| Crystal | Space group | Functional | Atomic volume [Å³ per atom] | observed |
|---|---|---|---|---|
| CdTe | - | PET-OMAD-S+D3(BJ) (machine-learned potential) | 33 | volume 34.01 Å³/atom (diffraction) |
| ScInGaAlO6 | R3 | DFT-PBEsol | 11 | - |
| Bi₃SbY₄ | Pm-3m | MACE-MPA-0 (machine-learned potential) | 31 | - |
| GeO₄Sn | P2₁/c | SevenNet-0 (machine-learned potential) | 11 | - |
| NbPSe | C2/m | SevenNet-0 (machine-learned potential) | 18 | NbPSe (Immm): volume 17.15 Å³/atom (diffraction) |
| S₆SeSn₄Te | Pm | PBE+D3(BJ) | 24 | - |
| MoN₂Ta | P-3m1 | DFT-PBEsol | 10 | - |
| CdO₂Zn | Cm | DFT-PBE | 15 | - |
| orthorhombic BaGeO₃ | - | DFT-PBEsol | 17 | - |
| rock-salt RbH | Fm-3m | DFT (LDA) | 24 | volume 27.50 Å³/atom (diffraction) |
| Au₅Bi | R32 | DFT (LDA) | 18 | - |
| CuPt-type AlInP₂ | - | DFT-PBE | 23 | - |